{"formula": "InGaSSe", "sg": "R3m", "case": "-1.6% biaxial strain in the (0001) plane", "xc": "r2SCAN+D3(BJ)", "volume [Å3/atom]": 24.8}
{"formula": "face-centered cubic Pt", "case": "uniaxial [001] strain of -3.6%", "xc": "r2SCAN", "volume [Å3/atom]": 15.3, "measured": "unstrained Pt (Fm-3m): volume 15.08 Å³/atom (diffraction)"}
{"formula": "Hf2Si", "sg": "I4/mcm", "xc": "PET-OMAD-S (machine-learned potential)", "volume [Å3/atom]": 18.2}
{"formula": "cubic F6GeNb", "sg": "#225", "xc": "r2SCAN", "volume [Å3/atom]": 18.7}
{"formula": "rhombohedral AsBiTe3", "sg": "#160", "xc": "LDA", "volume [Å3/atom]": 29.5}
{"formula": "cubic Cu7O12Y", "sg": "#204", "xc": "SG4", "volume [Å3/atom]": 9.4}
{"formula": "triclinic Ag2BiGaSe4", "sg": "#2", "case": "C2/m-ordered", "xc": "PBEsol", "volume [Å3/atom]": 21.6}
{"formula": "trigonal CoCu2", "sg": "#164", "case": "+1.5% (0001) biaxial strain", "xc": "MEAM (force field)", "volume [Å3/atom]": 11.8}
{"formula": "monoclinic Cu2Se3Si", "sg": "#9", "case": "+1.5% (100) biaxial strain", "xc": "r2SCAN", "volume [Å3/atom]": 21.1}
{"formula": "K2CrSe2", "sg": "Ibam", "xc": "PET-OMat-S (machine-learned potential)", "remark": "not the ground state", "volume [Å3/atom]": 31.1}
{"formula": "monoclinic Pb2STe", "sg": "#10", "xc": "HSE06", "volume [Å3/atom]": 30.9}
{"formula": "monoclinic AlCr8", "sg": "#12", "xc": "TM", "volume [Å3/atom]": 11.5}
{"formula": "tetragonal Na4O5U", "sg": "#87", "case": "uniaxial [001] strain of +1.5%", "xc": "r2SCAN", "volume [Å3/atom]": 13.0}
{"formula": "triclinic Sr2Te3", "sg": "#2", "xc": "HISS", "volume [Å3/atom]": 37.7}
{"formula": "trigonal PtS6SnZr", "sg": "#156", "case": "-0.5% (0001) biaxial strain", "xc": "PET-MAD-S 1.6+D3(BJ) (machine-learned potential)", "volume [Å3/atom]": 21.0}
{"formula": "tetragonal AsScTe", "sg": "#129", "xc": "r2SCAN", "volume [Å3/atom]": 22.4}